Calculated properties

Formula	Symmetry	System	expt.	Method	Remark	Result
Sr₂CuInO₃S	P4/nmm	-	band gap = 2.29 eV (powder, diffuse reflectance)	DD-r2SCANH	-	theoretical maximum gap around the Fermi energy 2.410 eV; theoretical electronic gap between occupied and empty levels 2.410 eV
MgScCu2	P63/mmc	-	-	HSE06	-	theoretical electronic band gap 0.0 eV
Fe₂PtNi	I4/mmm	(100) face, 3.6 Å film	-	r2SCAN+rVV10	-	theoretical electronic band gap 0.0 eV
SrCa₂Ga₂	P4/mbm	point defect K_Sr, 1 in 6	-	PBEsol	doubtful	density of states N(E) averaged over approximately EF ± 0.4 eV 0.748 states/eV per atom
Rb₂KRhCl₆	P3̄m1	neutral point defect Rhᵢ, 30-atom cell	-	r2SCAN+D3(BJ)-ATM	-	total magnetic moment per cell 1 μB; max. atomic spin moment ms 0.388 μB
MnPt₅	Cmmm	(010) face, 11.7 Å film	-	PET-OMat-S (machine-learned potential)	-	surface energy per unit area 1.8 J m⁻²
Zr₃S₃Se₂Te	Cm	two-dimensional (2D) nanosheet, 1 layer	-	rev-vdW-DF2	-	cleavage energy Ecl 0.3 J m⁻²
La₃YNi₈	Cm	neutral point defect Vac_Ni (site 1 of 4), 36-atom cell	-	r2SCAN+rVV10	-	density of states N(E) averaged over approximately EF ± 0.4 eV 0.656 states/eV per atom